First-principles data

formula	space group	system	functional	calculated bandgap [eV]	experimental value
orthorhombic tungsten diphosphide	Cmc2₁	uniaxially strained by +2% along [010], zero transverse strain	PBE	0.0	unstrained WP2 (Cmc21): band gap = 0 eV (a metal, no gap)
Bi2S3	R-3m	-	GW (G0W0@PBE)	1.1	Bi2S3 (phase not stated): band gap = 1.3 eV (direct, approximate)
rhombohedral calcium subnitride	R3̄m	with the lattice vectors of Sr₂N	r²SCAN	0.0	-
orthorhombic CoIrAl₂	Pmma	-	r²SCAN	0.0	-
elpasolite caesium silver antimony chloride	-	ε_biax = +1% in the (110) plane	HSE06@PBE	2.2	-
rhombohedral SiGe	R3̄m	ε_[112̄0] = -2%, uniaxial	HSE03	0.7	Si0.5Ge0.5 (alloy, amorphous): optical gap = 1.45 eV (film, hydrogenated a-Si,Ge:H, about 50 at.% Ge, glow discharge, Tauc plot)
monoclinic NaVPO₅	C2/c	FM state	LDA+U	1.2	-
trigonal VTaN₂	P3̄m1	-	PBEsol	0.0	-
hexagonal Pt₂Cu₂InAl	P6̄m2	-	LDA	0.0	-
monoclinic Ga₂AlN₃	Cm	ε_biax = -0.75% in the (001) plane	PBE0@PBE	4.4	Ga2AlN3 (alloy, P63mc): band gap = 4.09 eV (film, photoluminescence peak)
antifluorite dilithium telluride	-	P = 2 GPa	HSE06@PBE	3.0	-
In3PAsSb	Imm2	+1.5% biaxial strain in the (001) plane	PBE	0.0	-
GeSi2	C2/m	-1.5% uniaxial strain along [100]	HSE06@PBE	0.9	-
BaSrTi2O6	Cm	-2% biaxial strain in the (001) plane	HSE06	3.4	Ba0.5Sr0.5TiO3 (alloy, Pm-3m): optical gap = 3.05 eV (film, spin-coated at 5500 rpm on Si, annealed at 850 C, Tauc plot from reflectance)
In3GaO6	R3	-1.6% biaxial strain in the (0001) plane	HSE06	3.2	-
1T-germanium(IV) selenide	-	with the lattice vectors of SnSe₂	r2SCAN+rVV10	0.0	unstrained GeSe2 (amorphous): optical gap = 2.2 eV (optical absorption)
wurtzite ZnTe	P63mc	-	TASK	2.7	ZnTe (P63mc): band gap = 2.3 eV (nanostructure, micro-photoluminescence of single nanowires at room temperature)
rutile stannic oxide	P4₂/mnm	ε_[001] = -3%, uniaxial	HSE06@PBE	2.9	unstrained SnO2 (P42/mnm): band gap = 3.6 eV (bulk)
hexagonal Pd₂Ni₂GeSi	P6̄	shear strain of +5.4% between the [0001] and [11̄00] directions	PBE	0.0	-
tetragonal InGa₂Al₅N₈	P4̄2m	ε_biax = -1.5% in the (001) plane	LDA	2.5	-
trigonal ZrMoN₂	P3̄m1	ε_[11̄00] = +2%, uniaxial	PBE	0.0	-
zinc-blende GeC	F-43m	-	HSE06@PBE	2.4	-
trigonal Ga₂B₄N₅As	P3m1	P = 1.5 GPa	PBE+D3	0.0	-
rhombohedral NaAsSe₂	R3̄m	-	HSE06@PBE	1.3	NaAsSe2 (Pc): band gap = 1.75 eV (powder, optical absorption edge)
cubic tripotassium bismuthide	Fm3̄m	ε_[110] = +2%, uniaxial	LDA	0.4	-
tetragonal TlGaSeTe	P4mm	-	optB86b-vdW	0.0	-
rhombohedral Ba₂LaRuO₆	R3̄	P = 5 GPa	HSE06@PBE	2.2	-
trigonal LiAg₂H₆	P321	ε_biax = +3% in the (101̄0) plane	RPBE	0.0	-
rhombohedral GeBiSbTe₄	R3̄m	ε_[11̄00] = +1%, uniaxial	HSE03	0.6	unstrained GeBiSbTe4 (trigonal, R-3m): band gap = 0.2 eV
trigonal PbZn₃Te₄	P3m1	-	PBE	0.8	-
rock-salt germanium(II) sulfide	-	-	PBEsol	0.0	GeS (orthorhombic): band gap = 1.6 eV (indirect)
Re2S3Se	-	sheet	HSE03	0.0	-